Calculated properties

| Crystal | Space group | System | Method | Remark | Result | experiment |
|---|---|---|---|---|---|---|
| KNiGaF$_{6}$ | P312 | - | PET-OMat-S (machine-learned potential) | without LO-TO splitting | top optical phonon 486 cm⁻¹ | - |
| Fe$_{4}$Ni$_{3}$Mn | Pmmm | - | r²SCAN | doubtful; without LO-TO splitting | top optical phonon 320 cm⁻¹ | - |
| SrO2 | I4/mmm | - | DFT-LDA | - | volume 13.2 Å³ per atom | volume = 13.76 Å³/atom (diffraction) |
| C$_{16}$H$_{2}$Br$_{2}$F$_{10}$N$_{4}$ | P$\bar{1}$ | at a pressure of 6 GPa | evGW0@r2SCAN | - | theoretical smallest direct gap 3.918 eV | - |
| Ba$_{2}$BiSbO$_{6}$ | R$\bar{3}$ | - | GGA-PBEsol | - | lattice constant a 6.071 Å; lattice constant c 14.62 Å; density 7.486 g/cm³; mean distance to the nearest neighbour 2.179 Å | a = 6.057, c = 14.781 Å (diffraction) |
| chalcopyrite CdGeP$_{2}$ | - | (001) biaxial strain, ε = +4.5% | DFT-LDA | - | energy relative to the unstrained cell 25.00 meV/atom; mean in-plane stress, positive in tension 3.874 GPa | - |
| zinc-blende BeSe | - | (111) biaxial strain, ε = -3% | GGA-PBEsol | - | volume 16.1 Å³ per atom | - |
| La$_{2}$PdAs$_{2}$ | P6$_{3}$/mmc | (0001) biaxial strain, ε = +1% | GGA-PBEsol | - | density of states within about 0.2 eV of the Fermi level 0.201 states/eV per atom; energy relative to the unstrained cell 2.576 meV/atom; mean in-plane stress, positive in tension 1.698 GPa | - |
| Cd4SnSiO8 | P2/m | - | MACE-MPA-0 (machine-learned potential) | - | energy of formation -1.61 eV per atom | - |
| BaLaFeSnO$_{6}$ | Pc | treated as non-magnetic | r²SCAN | - | theoretical band gap 0.00 eV | - |
| Sn2Cd3S2Se3 | R3m | - | GGA-PBEsol | - | energy of formation -0.47 eV per atom | - |
| Ga$_{2}$CO | R$\bar{3}$m | - | GGA-PBEsol | - | energy of formation -0.41 eV per atom | - |
| SbS2 | C2/m | started as C2/m | r2SCAN+D3(BJ) | - | energy of formation -0.33 eV per atom | - |
| SrAg$_{2}$SnSe$_{4}$ | I$\bar{4}$2m | - | GGA-PBEsol | - | volume 26.0 Å³ per atom | - |
| FeNb$_{2}$O$_{6}$ | P4$_{2}$/mnm | - | HSE | - | largest spin moment on one atom 3.627 μB | FeNb2O6 (Pbcn): ordered moment = 3.87 μB (for Fe, 4.2 K) |
| C$_{20}$H$_{12}$N$_{4}$S$_{4}$ | C2/c | - | r2SCAN+D3(BJ) | - | lattice constant a 11.67 Å; lattice constant b 8.518 Å; density 1.662 g/cm³; mean distance to the nearest neighbour 1.253 Å; β of the conventional cell 104.8 °; shortest distance from S to its first shell of neighbours 1.609 Å | a = 11.796, b = 8.562, c = 18.814 Å (single crystal, 293 K, single-crystal X-ray diffraction, on the paper's own axes) |
| Zr$_{2}$FeSi$_{2}$ | C2/m | - | MS0 | - | density of states within about 0.2 eV of the Fermi level 0.453 states/eV per atom | - |
| TaCoSi | P$\bar{4}$2m | - | TASK | - | density of states within about 0.4 eV of the Fermi level 0.282 states/eV per atom | - |
| MgSr | Pm$\bar{3}$m | - | MACE-MPA-0 (machine-learned potential) | - | volume 36.7 Å³ per atom | - |
| BaCu$_{2}$O$_{2}$ | I4$_{1}$/amd | - | GGA-PBEsol | - | volume 16.1 Å³ per atom | volume = 16.48 Å³/atom (diffraction) |
| Ba3RuFe2O9 | P-3m1 | - | OFR2 | - | density of states within about 0.4 eV of the Fermi level 0.384 states/eV per atom; spin polarisation near the Fermi level 24.31 %; largest spin moment on one atom 3.085 μB | - |
| PdPt$_{6}$Ni$_{5}$ | Immm | - | r²SCAN | - | volume 13.5 Å³ per atom | - |
| Y$_{3}$RuSn$_{3}$Ge$_{2}$ | P$\bar{6}$2m | uniaxial strain ∥ [1$\bar{1}$00]: +0.75% | PBEsol+DMFT | - | theoretical band gap 0.00 eV | - |
| MnCoPt6Ni6 | Cm | - | MACE-MPA-0 (machine-learned potential) | without LO-TO splitting | top optical phonon 262 cm⁻¹ | - |
| A7 P | - | (0001) biaxial strain, ε$_{∥}$ = -3%, ε$_{⊥}$ = 0 | r2SCAN+D3(BJ) | - | reflectance at 589 nm 61.92 %; refractive index at 589 nm 4.831; extinction coefficient at 589 nm 4.092; refractive index at 193 nm 1.527; extinction coefficient at 193 nm 3.397 | unstrained P (white (yellow), I-43m): refractive index = 2.144 |
| Mo$_{2}$Pt$_{2}$Se$_{5}$Te$_{3}$ | Pm | - | DFT-LDA | - | density of states within about 0.4 eV of the Fermi level 0.623 states/eV per atom | - |
| In$_{5}$Ga$_{2}$PSb$_{6}$ | R3m | - | PET-OMat-S (machine-learned potential) | - | shear modulus (Hill average) 20.04 GPa; Young's modulus (Hill average) 51.46 GPa; elastic constant C11 69.61 GPa; elastic constant C12 27.07 GPa; elastic constant C13 20.88 GPa; elastic constant C33 81.06 GPa | - |
| SrPd$_{4}$O$_{8}$ | R$\bar{3}$m | (0001) biaxial strain, ε = +1.5% | GGA-PBEsol | - | theoretical band gap 0.00 eV | - |
| PbTi$_{3}$O$_{7}$ | P2$_{1}$/m | uniaxial strain ∥ [010]: -3% | B1WC | - | theoretical band gap 3.19 eV | - |
| WAu$_{4}$ | I4/m | - | WC | - | density of states within about 0.2 eV of the Fermi level 0.973 states/eV per atom | - |
| Pb$_{4}$P$_{5}$N$_{3}$ | R3 | - | PET-OMat-S (machine-learned potential) | - | shear modulus (Hill average) 5.83 GPa; Young's modulus (Hill average) 16.20 GPa; elastic constant C11 26.93 GPa; elastic constant C12 21.25 GPa; elastic constant C13 19.78 GPa; elastic constant C33 48.36 GPa | - |
| Sn$_{2}$Zn$_{5}$Se$_{2}$Te$_{5}$ | R3m | - | r²SCAN | - | volume 30.8 Å³ per atom | - |